Calculated properties

Experimentally, ZnF2 (P42/mnm) has a volume of 11.55 Å³/atom (diffraction). With PBEsol+D3, we obtain for rutile-type zinc fluoride a volume of 11.5 Å³/atom.
Calculations on a monoclinic titanium monoxide(100) slab (9.7 Å film) with r²SCAN yield a density of states within about 0.2 eV of the Fermi level of 0.452 states/eV per atom.
With GGA-PBEsol, we obtain for a SnGe(112̄0) slab (space group P3m1) (8.6 Å film, hydrogen-capped) an electron affinity of 3.94 eV.
With GGA-PBEsol, we obtain for a 2H-silicon carbide(112̄0) slab (space group P6₃mc) (7.7 Å film, hydrogen-capped) an ionization energy of 5.15 eV.
With GGA-PBEsol, we obtain for the (100) surface of LuCrO3 (space group Pnma) (8.2 Å film) (remark: not the ground state) a mean distance to the nearest neighbour of 1.962 Å, a distance between the film's outermost nuclei of 7.251 Å and a shortest distance between two atoms of 1.861 Å.
With MS2, we obtain for Zr substituting for Ti in TiTaMo6 (space group P4/mmm) (1 in 4) (remark: doubtful: it includes the strain energy of another functional's geometry) a substitution energy of 0.61 eV.
With PET-OMat-S (machine-learned potential), we obtain for Al incorporated on the Sn sublattice (Al_Sn) (site 1 of 2) in Sn₂WMoS₈ (space group Pmm2) (1 in 4) (remark: doubtful: it includes the strain energy of another functional's geometry) a substitution energy of -1.68 eV.
Calculations on HfWC (space group P3m1) with GGA-PBE (remark: without LO-TO splitting) yield a highest zone-center phonon frequency of 637 cm-1.
With GGA-PBEsol, we obtain for BiSbV₂O₈ (space group P422) a volume of 12.1 Å³/atom.
In experiments on Li2GeTeO6 (R3), a = 5.008, c = 14.342 Å (diffraction). Calculations on Li₂GeTeO₆ (space group R3) with GGA-PBE yield a lattice constant a of 5.061 Å and a lattice constant c of 13.24 Å.
Calculations on an AgCd(112̄0) slab (space group P6̄m2) (9.0 Å film) with PET-MAD-S 1.6 (machine-learned potential) yield a surface energy of 0.84 J/m2.
Calculations on an InAl₂AsSb₂(010) slab (space group Cm) (6.6 Å film) with HSE06+D3(BJ) yield an electron affinity of 4.52 eV.
Calculations on a CaCd₂As₂(112̄0) slab (space group P3̄m1) (8.9 Å film) with GGA-PBE yield an ionization energy of 4.26 eV.
With GGA-PBEsol, we obtain for Mg incorporated on the Ga sublattice (Mg_Ga) in GaAl₂As₃ (space group P3m1) (1 in 4) (remark: doubtful) a net spin moment of the cell of 0.196 μB and a largest spin moment on one atom of 0.018 μB.
With GGA-PBEsol, we obtain for O incorporated on the N sublattice (O_N) (site 2 of 2) in beta-silicon nitride (12.5% O) a lattice constant a of 7.768 Å, a lattice constant c of 2.904 Å, a mean distance from the doped site to its 3 nearest neighbours of 1.826 Å and a change in volume per atom of 2.646 %.
With revPBE, we obtain for CsRb₃ (space group Fm3̄m) a density of states within about 0.2 eV of the Fermi level of 0.953 states/eV per atom and a mean Fermi velocity of 5.375 10⁵ m/s.
Calculations on the (010) surface of Li2LuBiS4 (space group C2/m) (9.6 Å film) with HSE06@PBE yield a calculated band gap of 1.89 eV.
Calculations on Ca₂ZrHfO₆ (space group Fm3̄m) with GGA-PBEsol yield a highest zone-centre vibration of the computed cell of 897.8 cm⁻¹.
Calculations on a Tl₂As₂TiS₆(101̄0) slab (space group P3̄) (11.4 Å film) with PW91 (remark: doubtful: it includes the strain energy of another functional's geometry) yield a surface energy of 0.29 J/m2.
Calculations on the (11-20) surface of CdZnSSe (space group P3m1) (6.2 Å film) with PBE0@PBE yield an ionization energy of 7.07 eV.
With PBE+D3(BJ), we obtain for a nanosheet of antimony sulfide (space group R3̄m) (1 layer) a mean distance to the nearest neighbour of 2.705 Å, a height between the outermost atoms of 6.507 Å and a lattice constant a of 3.870 Å.
Calculations on a Ru₂GeSi(100) slab (space group Pmn2₁) (8.9 Å film) with GGA-PBEsol yield a density of states within about 0.2 eV of the Fermi level of 0.825 states/eV per atom.
With GGA-PBEsol, we obtain for Sb substituting for Sn (site 2 of 2) in AuCuSn8 (space group C222) (12.5% Sb) a density of states within about 0.4 eV of the Fermi level of 0.435 states/eV per atom.
Calculations on the (11-20) surface of Ga2AlN3 (space group P3m1) (9.5 Å film) with WC (remark: doubtful: it includes the strain energy of another functional's geometry) yield a surface energy of 2.15 J/m2.
With GGA-PBE, we obtain for Cd₂MgZn₃O₆ (space group Cm) a calculated band gap of 0.58 eV.
Calculations on a nanosheet of ZrTiSeSO₄ with GGA-PBEsol (remark: doubtful) yield an electron affinity of 5.06 eV.
With PET-MAD-S 1.6 (machine-learned potential), we obtain for a SnGeSTe(010) slab (space group Cm) (6.3 Å film) a surface energy of 0.36 J/m2.
With GGA-PBEsol, we obtain for In₂Al₃P₄As (space group R3m) a lattice constant a of 4.013 Å, a lattice constant c of 49.13 Å, a density of 3.704 g/cm³, a mean distance to the nearest neighbour of 2.404 Å and a shortest distance between two atoms of 2.354 Å.
Calculations on RhCoCuNi (space group Pmm2) with r²SCAN (remark: doubtful: it includes the strain energy of another functional's geometry) yield an energy of mixing from RhCo2Ni and RhCu2Ni in the Pmm2 structure of 50.08 meV/atom.
In the lab, GeO2 (P42/mnm) shows a volume of 9.22 Å³/atom (diffraction). Calculations on germania (space group P6₃/mmc) with PET-OMat-S (machine-learned potential) yield a volume of 21.2 Å³/atom.
With LDA, we obtain for a neutral Ti-on-Si antisite (Ti_Si) in calcium titanium silicate (space group C2/c) (32-atom cell, from the pure elements) a formation energy of -0.17 eV.
With r2SCAN+D3(BJ), we obtain for a sheet of 1T-TiSe2 (space group P-3m1) (1 layer) a formation energy of -1.21 eV/atom.